Computed values

Task: estimate the DFT-PBEsol result for ZrSi5N8 [I-4].
Answer: static εr 16

As measured, Hg1 Te1 (zinc blende, F-43m) has a highest zone-centre phonon of 116 cm⁻¹ (film, 1.5 K, resonant Raman scattering).
Q: What does DFT-PBEsol give for Hg1 Te1 [P3₂21, No. 154] (at 1 gigapascals) (remark: without LO-TO splitting)?
A: The highest optical phonon frequency at Γ is 166 cm^-1.

Q: What does DFT-PBE give for Ni5 Sc1 [P6/mmm, No. 191] ((101̄0) plane strained biaxially by +2.4%)?
A: The magnetization M is 0.2 μB per atom.

In the lab, unstrained AgCl (Fm-3m) shows a band gap of 3.3 eV (approximate).
Task: estimate the DFT (LDA) result for rocksalt AgCl ((110) plane strained biaxially by +3%).
Answer: calculated VBM–CBM gap 0.5 eV